DFT results

| Compound | Symmetry | Case | Theory | Result | observed |
|---|---|---|---|---|---|
| Ba2Rh | P63mc, #186 | - | HSE12 | theoretical band gap 0.00 eV | - |
| CoPtSe4 | P2/m, #10 | - | LDA | density of states within about 0.2 eV of the Fermi level 0.354 states/eV per atom | - |
| full-Heusler Co2FeSi | - | -3.6% uniaxial strain parallel to [001] | PBEsol | density of states within about 0.2 eV of the Fermi level 1.180 states/eV per atom; mean Fermi velocity 2.177 10⁵ m/s; spin polarisation near the Fermi level -67.43 %; largest spin moment on one atom 2.679 μB; energy relative to the unstrained cell 6.838 meV/atom; uniaxial stress, positive in tension -5.079 GPa | unstrained Co2FeSi (L2_1 full Heusler, Fm-3m): ordered moment = 2.6 μB (for Fe, 300 K, XMCD at L2) |
| BaHgSn | P-6m2 | - | PBEsol | elastic Debye temperature 171.0 K | - |
| GdIr | P63/mmc, #194 | - | LDA+U+SOC | density of states within about 0.2 eV of the Fermi level 0.712 states/eV per atom; largest spin moment on one atom 6.882 μB; largest orbital moment on one atom, in size 0.031 μB | - |
| gallium monoxide | Imm2, #44 | +1% uniaxial strain parallel to [010] | r2SCAN | lowest optical phonon at the zone centre (negative if imaginary) 134.4 cm⁻¹; mean electronic relative permittivity 4.114; long-wavelength refractive index (mean over directions) 2.028 | - |
| carbon | Fd-3m, #227 | - | LDA | static dielectric constant 5.8 | static permittivity = 5.7 (diamond, CVD) |
| Hf2N3Ti2 | I4/mmm, #139 | - | HSE06 | density of states within about 0.2 eV of the Fermi level 0.429 states/eV per atom | - |